{"formula": "tetragonal Ni₃AuIn₂", "sg": "I4mm, No. 107", "xc": "DFT-PBEsol", "formation energy per atom [eV atom⁻¹]": -0.06}
{"formula": "tetragonal ordered Sc₀.₅In₀.₅N", "sg": "P4/mmm, No. 123", "case": "-1.5% uniaxial strain along [100]", "xc": "DFT-PBEsol", "c [Å]": 4.632, "theoretical density [g/cm³]": 6.582, "mean nearest-neighbor separation [Å]": 2.262, "shortest N–neighbor distance in the first coordination shell [Å]": 2.262, "maximum distance from N to its first-shell neighbors [Å]": 2.316, "average transverse strain [%]": 0.357}
{"formula": "tetragonal Ni₃Fe", "sg": "I4/mmm, No. 139", "xc": "DFT-PBE", "density of states N(E) averaged over approximately EF ± 0.2 eV [states/eV per atom]": 1.016, "⟨vF⟩ [10⁵ m/s]": 2.367, "spin polarisation in the vicinity of the Fermi level [%]": -68.51, "highest spin magnetic moment among all atomic sites [Bohr magnetons]": 2.826, "experimental value": "Ni3Fe (Pm-3m): ordered moment = 2.97 μB (for Fe, neutron diffraction)"}
{"formula": "rock-salt SnSe", "sg": "Fm-3m", "case": "+1.6% biaxial strain in the (001) plane", "xc": "DFT-PBE", "volume [Å^3/atom]": 29.0, "experimental value": "unstrained SnSe (Fm-3m): volume = 27.27 Å³/atom (diffraction)"}
{"formula": "Mo2SiGe3", "sg": "Amm2", "xc": "PET-OMat-S (machine-learned potential)", "remark": "without LO-TO splitting", "highest Γ-point phonon frequency [1/cm]": 313}
{"formula": "orthorhombic AgAlSeS", "sg": "I2₁2₁2₁, No. 24", "case": "-3% biaxial strain in the (001) plane", "xc": "hybrid DFT (HSE06)", "computed lowest direct bandgap [eV]": 2.746}
{"formula": "ZrNi2", "sg": "Fd-3m", "xc": "DFT-PBE", "formation energy per atom [eV atom⁻¹]": -0.43}
{"formula": "zinc-blende GaSb", "sg": "F-43m", "xc": "DFT-PBEsol", "volume [Å^3/atom]": 28.5}
{"formula": "tetragonal CsNa₂Fe₂F₇", "sg": "I4/mmm, No. 139", "xc": "PBE+U", "a [Å]": 4.284, "c [Å]": 19.99}
{"formula": "monoclinic ordered MoS₀.₂₅Se₁.₇₅", "sg": "Pm, No. 6", "case": "+2.4% uniaxial strain along [100]", "xc": "rev-vdW-DF2", "average electron effective mass [mₑ]": 0.79}
{"formula": "GeSe", "case": "sheet, +4.8% uniaxial strain along a shortest lattice vector, other dimensions held", "xc": "DFT (LDA)", "lowest zone-center optical phonon frequency (negative if imaginary) [1/cm]": 28.34}
{"formula": "rhombohedral AlB₃N₂As₂", "sg": "R3m, No. 160", "xc": "DFT-PBEsol", "volume [Å^3/atom]": 11.0}
{"formula": "NbSe₂", "case": "2D sheet, -1.5% biaxial strain in its plane", "xc": "MACE-MPA-0 (machine-learned potential)", "remark": "without LO-TO splitting", "highest Γ-point phonon frequency [1/cm]": 290}
{"formula": "ordered In₀.₅Ga₀.₅Se", "case": "2D sheet, +2% uniaxial strain along a shortest lattice vector", "xc": "DFT-PBEsol", "remark": "doubtful", "ionisation energy [eV]": 6.01}
{"formula": "VCrI₆", "case": "2D sheet", "xc": "revPBE", "magnetic moment [μB/atom]": 0.62}
{"formula": "WMo3S8", "sg": "Cm", "case": "+1% uniaxial strain along [010]", "xc": "HSE06@PBE", "remark": "doubtful: the k-points may have missed a band edge, or a crossing of bands", "computed band-gap energy [eV]": 1.30}
{"formula": "monoclinic PtNi₃Al₄", "sg": "Pm, No. 6", "xc": "PET-OMat-S (machine-learned potential)", "formation energy per atom [eV atom⁻¹]": -0.67}
{"formula": "cubic GeHfO₃", "sg": "Pm3̄m, No. 221", "case": "on the lattice of GeTiO3", "xc": "B3LYP", "computed lowest direct bandgap [eV]": 3.396}
{"formula": "EuGe2-type BaSi₂", "case": "+3% shear strain between [11-20] and [0001]", "xc": "DFT-PBE", "remark": "doubtful", "⟨vF⟩ [10⁵ m/s]": 5.444}
{"formula": "rhombohedral In₂O₃", "sg": "R3̄, No. 148", "xc": "DFT-PBE", "computed band-gap energy [eV]": 1.09, "experimental value": "In2O3 (Ia-3): band gap = 2.8 eV (indirect)"}
{"formula": "3C-SiC", "xc": "DFT-PBEsol", "structural energy difference relative to the P3m1 form [meV atom⁻¹]": 1.22}
{"formula": "tetragonal La₂ScAlO₆", "sg": "I4/m, No. 87", "xc": "DFT (r2SCAN)", "harmonic average of the effective mass of holes over crystal directions [mₑ]": 1.002}
{"formula": "tetragonal MoRu", "sg": "P4/mmm, No. 123", "xc": "MS2", "density of states N(E) averaged over approximately EF ± 0.2 eV [states/eV per atom]": 1.056, "⟨vF⟩ [10⁵ m/s]": 5.956}
{"formula": "Bi2ScLuO6", "sg": "P3m1", "xc": "SevenNet-l3i5 (machine-learned potential)", "lowest zone-center optical phonon frequency (negative if imaginary) [1/cm]": 43.58}
{"formula": "tetragonal Ba₂FeNbO₆", "sg": "P4/mmm, No. 123", "xc": "DFT-PBEsol", "remark": "not the ground state", "density of states N(E) averaged over approximately EF ± 0.2 eV [states/eV per atom]": 0.261, "spin polarisation in the vicinity of the Fermi level [%]": -42.75, "highest spin magnetic moment among all atomic sites [Bohr magnetons]": 3.314}
{"formula": "trigonal ordered Ga₀.₅Al₀.₅N", "sg": "P3m1, No. 156", "case": "-3% biaxial strain in the (0001) plane, other dimensions held", "xc": "GLLB-SC", "harmonic average of the effective mass of holes over crystal directions [mₑ]": 0.792}
{"formula": "tetragonal Sr₂ScTaO₆", "sg": "P4/mmm, No. 123", "xc": "SevenNet-0 (machine-learned potential)", "remark": "without LO-TO splitting", "highest Γ-point phonon frequency [1/cm]": 772}
{"formula": "rhombohedral MgCdSn₂O₆", "sg": "R3, No. 146", "case": "+3% uniaxial strain along [0001]", "xc": "PET-OMAD-S+D3(BJ) (machine-learned potential)", "volume [Å^3/atom]": 12.1}
{"formula": "D03 Fe₃Al", "xc": "DFT-PBE", "magnetic moment [μB/atom]": 1.49, "experimental value": "saturation moment per atom = 1.3 μB"}
{"formula": "tetragonal Ba₂ScNbO₆", "sg": "P4/mmm, No. 123", "xc": "DFT (r2SCAN)", "volume [Å^3/atom]": 14.1}
{"formula": "InS", "case": "2D sheet", "xc": "HSE06@PBE", "ionisation energy [eV]": 6.91}
{"formula": "BiGaS₃", "case": "2D sheet", "xc": "DFT-PBEsol", "conduction band minimum below the vacuum level [eV]": 4.31}